Sr2LiPd4Sb3 (P-4m2)
functional: revTPSS
remark: doubtful: it includes the strain energy of another functional's geometry
E_f: -0.77 eV/atom

Bi₂O₂Se (I4/mmm), uniaxial strain ∥ [100]: -1.6%
functional: r2SCAN meta-GGA
V/N: 18.5 Å3/atom
experiment: unstrained Bi2O2Se (I4/mmm): volume = 18.49 Å³/atom (diffraction)